With PET-OMat-S (machine-learned potential), we obtain for ZrSi3C2Ge2 (space group #160) (under 12 GPa pressure) an average volume per atom of 14.0 Å^3/atom.

Calculations on Ni7Co2Fe2Mn (space group #38) (-3.6% isotropic strain within the (001) plane) with PBEsol yield an average volume per atom of 10.1 Å^3/atom.

With PET-OMAD-S (machine-learned potential), we obtain for matlockite-type BaFCl ([110] axis strained uniaxially by +1%) an average volume per atom of 22.8 Å^3/atom. In experiments on unstrained BaFCl (P4/nmm), the volume is 23.25 Å³/atom (diffraction).

Calculations on Mg4SnSiO8 (space group P2/m) with PBE yield an average volume per atom of 10.3 Å^3/atom.